AgAl₅ [C2/m], (100) face, 14.1 Å thick; PW91; calculated VBM–CBM gap 0.00 eV
tantalum nitride (TaN), (112̄0)-oriented slab, ~9 Å thick; HSE06; calculated VBM–CBM gap 0.00 eV
MnFeCo [P3m1]; LDA; lattice parameter along the a axis 2.395 Å; unit cell dimension c 5.880 Å; calculated density 9.647 g/cm3; ⟨dNN⟩ 2.370 Å; minimum atomic pair distance r_min 2.357 Å
CdSiN₂ [R3m], (112̄0) face, 9.4 Å thick; PBEsol; ⟨dNN⟩ 1.818 Å; separation of the film's two opposite outermost atomic planes 8.896 Å; minimum atomic pair distance r_min 1.645 Å
copper tantalum selenide (Cu₃TaSe₄) [P4̄3m]; PET-OMat-S+D3(BJ) (machine-learned potential); cell volume per atom 21.5 A^3/atom
InAlAsSb [P3m1], (112̄0) face, 8.6 Å thick; LDA; CBM depth below vacuum 3.99 eV
wurtzite BP [P63mc]; AM05 (remark: doubtful: it includes the strain energy of another functional's geometry); formation enthalpy -0.44 eV atom⁻¹; vs observed: BP (F-43m): formation enthalpy = -115.5 kJ/mol, or -0.5984 eV/atom (298 K, fluorine combustion calorimetry)
Cd₂Zn₄S₅Se [P3m1], Ag atom occupying a Cd lattice site (next to 1 S and 3 Se), 1-in-6 replacement; WC; ΔE_sub 1.30 eV
RbYCdN₂ [P222]; LAK; calculated VBM–CBM gap 0.63 eV
AuCuSn₂ [R3], neutral Cu vacancy (site 2 of 3), 24-atom cell, chemical potentials of the pure elements; SCAN (remark: doubtful: it includes the strain energy of another functional's geometry); ΔEf 0.51 eV
In₄GaAsPSb₃ [Cm]; PET-OMAD-S (machine-learned potential); formation enthalpy -0.12 eV atom⁻¹
Hf₈C₅ [R3̄m]; PET-OMat-S (machine-learned potential); formation enthalpy -0.81 eV atom⁻¹